Computed values

| Crystal | Space group | System | Method | Remark | Computed band gap [eV] | lab value |
|---|---|---|---|---|---|---|
| grattarolaite (Fe3PO7) | R3m | - | DFT (PBEsol) | not the ground state; doubtful: the gap is so narrow that the bands may be crossed or inverted | 0.14 | - |
| WMoSi4 | P2 | - | HSE03 | - | 0.25 | - |
| SnTiPbBaO<sub>6</sub> | P4<sub>2</sub>/mmc | uniaxial strain ∥ [001]: -2.4% | HSE06 hybrid DFT | - | 4.08 | - |
| Sr2HfSnO6 | I4/m | - | HSE06@PBE | - | 5.57 | - |
| ZnMg<sub>3</sub>O<sub>4</sub> | R-3m | - | PBE0 | - | 5.85 | - |
| TaHfC | P3m1 | lattice fixed to that of TiTaC | WC | - | 0.00 | - |
| Mn5Sn3 | P63/mcm | - | MS2 | - | 0.00 | - |
| Li<sub>3</sub>PS<sub>4</sub> | I-42m | uniaxial strain ∥ [110]: -1% | DFT (PBEsol) | - | 2.77 | - |
| WMoC2 | Pmm2 | +2.25% shear strain between [100] and [010] | DFT (PBEsol) | - | 0.00 | unstrained WMoC2 (hexagonal, P-6m2): band gap 0 eV (a metal, no gap) |
| Pd<sub>4</sub>GeSi | P-6m2 | at p = 2.5 GPa | SCAN | - | 0.00 | - |
| AlGa<sub>3</sub>O<sub>6</sub> | R32 | lattice fixed to that of In<sub>3</sub>AlO<sub>6</sub> | DFT (PBEsol) | - | 1.28 | Al0.5Ga1.5O3 (alloy, monoclinic beta, C2/m): band gap 5.15 eV (film, XPS energy loss onset) |
| K<sub>3</sub>Cl<sub>2</sub>I | P-6m2 | at p = 2 GPa | GW (G0W0 from LDA) | - | 5.61 | - |
| SnHfSrBaO<sub>6</sub> | Pmmm | uniaxial strain ∥ [010]: -0.8% | DFT (PBE) | - | 3.25 | - |
| ZrMgS<sub>3</sub> | P1 | - | HSE06 hybrid DFT | - | 1.28 | - |
| wurtzite HgS | P6<sub>3</sub>mc | - | HSE06 hybrid DFT | - | 0.41 | HgS (red, P3121): band gap 2.07 eV |
| GaIn<sub>3</sub>Te<sub>2</sub>Se<sub>2</sub> | C2 | - | HSE06 hybrid DFT | - | 0.69 | - |
| PbMgSSe | Pm | - | HSEsol | - | 0.31 | - |
| ordered In₀.₅Ga₀.₂₅Al₀.₂₅P | P1 | P1 atomic arrangement with 50% mixed pairs | PBE+D3(BJ) | - | 1.20 | In0.5Ga0.25Al0.25P (alloy, F-43m): band gap 2.25 eV (disordered alloy, at direct-indirect crossover composition) |
| Ga<sub>3</sub>AsSb<sub>2</sub> | P3m1 | (0001) in-plane biaxial strain of +3% | r2SCAN meta-GGA | doubtful: the gap is so narrow that the bands may be crossed or inverted | 0.03 | - |
| ZrHfO<sub>4</sub> | Cmmm | - | GW (G0W0 from PBE) | - | 5.25 | - |
| Ta<sub>2</sub>O<sub>5</sub> | Pmmn | +3% biaxial (100) strain at constant perpendicular cell length | PW91 | - | 2.39 | unstrained Ta2O5 (Amm2): band gap 4.0 eV (powder, diffuse reflectance) |
| MgGeSi₂O₆ | R3 | in the unit cell of MgGeTi₂O₆ | DFT (PBE) | - | 2.49 | - |
| calcite-type AlBO<sub>3</sub> | R-3c | - | revPBE | - | 6.00 | - |
| Hg2SSe | P3m1 | -1% biaxial strain in the (0001) plane | r2SCANh | doubtful: the k-mesh, or the interpolation on it, may be too coarse | 0.25 | - |